First-principles data

TaW$_3$Co$_8$ (P-4m2) by r2SCAN meta-GGA => volume 12 Å³/atom
WIr$_2$Co (Ama2) by HSE06 hybrid DFT => density of states within about 0.2 eV of the Fermi level 0.267 states/eV per atom, spin polarisation near the Fermi level 34.20 %, largest spin moment on one atom 1.995 μB
MoAu5 (P-62m) by SevenNet-l3i5 (machine-learned potential) => bulk modulus 123 GPa
C$_{16}$H$_{11}$ClO (P1), under biaxial strain of -1% in the (001) plane by CAM-B3LYP => calculated smallest direct gap 5.765 eV
ZrNb$_6$C$_2$N$_5$ (Imm2) by r2SCAN meta-GGA => energy of formation -1.1 eV/atom
RhNiAl$_2$ (Fm-3m) by DFT (PBEsol) => volume 13 Å³/atom
Ta7VC4 (Pm) by r2SCAN meta-GGA => energy of formation -0.7 eV/atom
CaAu2GeS2Se2 (C2), +2.4% biaxial strain in the (100) plane by MACE-MPA-0+D3(BJ) (machine-learned potential) => volume 25 Å³/atom
ReMoPAs$_3$ (Cm) by r2SCAN meta-GGA => energy of formation -0.2 eV/atom
HfSi$_3$O$_8$ (C2/m) by revTPSS (remark: doubtful: it includes the strain energy of another functional's geometry) => energy of formation -2.8 eV/atom
FePtPdMn (I-4m2) by DFT-LDA (remark: not the ground state; doubtful: it includes the strain energy of another functional's geometry) => energy of formation 0.0 eV/atom
ordered BaZnSe$_{1.5}$S$_{0.5}$ (P1) by PBEsol+D3(BJ) (remark: doubtful: it includes the strain energy of another functional's geometry) => energy relative to the Pm order 1.972 meV/atom
USbAsO$_6$, ultrathin sheet, in-plane ε$_{xx}$ = ε$_{yy}$ = +3% by HISS (remark: doubtful) => ionization energy 7.5 eV
AgCu$_3$Au$_3$ (I4mm) by MACE-MPA-0 (machine-learned potential) => bulk modulus 120 GPa
C$_2$H$_6$Cd (P2$_1$/c) by mTASK => mean electron mass 0.76 m_e
HfWTi$_2$Si$_4$ (Pmm2), under 6 GPa pressure by HSE06 hybrid DFT => volume 15 Å³/atom
ordered Hg$_{0.5}$Zn$_{0.5}$S$_{0.5}$Se$_{0.5}$ (R3m), under biaxial strain of +3% in the (0001) plane by DFT-LDA => energy relative to the unstrained cell 12.49 meV/atom, mean in-plane stress, positive in tension 2.824 GPa
Zn$_2$B$_2$SiO$_7$ (P-42$_1$m) by r2SCAN meta-GGA => volume 9 Å³/atom
LuHO$_2$ (P2$_1$/m) by HSEsol => calculated band gap 5.5 eV
ZrSnPtS$_6$ (P3m1) by rev-vdW-DF2 => volume 21 Å³/atom
NbMo$_5$ (P-3m1) by TM => density of states within about 0.2 eV of the Fermi level 0.516 states/eV per atom
Y2TeO6 (I-42m) by rMS-RPBEl => mean electron mass 0.71 m_e
Ti$_2$PdRh$_5$ (I4/mmm) by PET-OMAD-S (machine-learned potential) => bulk modulus 234 GPa
Sc4Ir2Mg (R-3m), on the lattice of Sc4Ir2Zn by vdW-DF-C09 => density of states within about 0.2 eV of the Fermi level 0.837 states/eV per atom
Ti2NbAl9 (C2/m), +3% biaxial strain in the (001) plane by PET-MAD-S 1.6 (machine-learned potential) => volume 16 Å³/atom
C$_6$Br$_4$S$_4$ (P2$_1$/c) by PET-MAD-S 1.6+D3(BJ) (machine-learned potential) => energy of formation 0.2 eV/atom
Sn5SiN8 (R-3m) by AM05 => volume 12 Å³/atom
PbH4O2Br2 (C2/m) by SG4 (remark: without LO-TO splitting) => top optical phonon 3510 cm-1
ZrMoSi$_2$C$_4$ (P3m1), P3m1 ordering, 30% unlike pairs by HSE06 hybrid DFT (remark: doubtful: it includes the strain energy of another functional's geometry) => energy of formation 0.2 eV/atom
CrSn$_4$C$_5$ (P3m1) by r2SCAN meta-GGA => volume 15 Å³/atom
In$_6$S$_7$ (P2$_1$/m) by M08-SO (remark: doubtful: the step to a band edge, which was taken from another method's bands, may not hold here) => calculated band gap 2.7 eV; vs observed: band gap 0.93 eV (optical band-edge spectroscopy)
BaCuNiF$_6$ (C2) by sX-LDA => largest spin moment on one atom 1.847 μB, median energy of the optical transitions 21.51 eV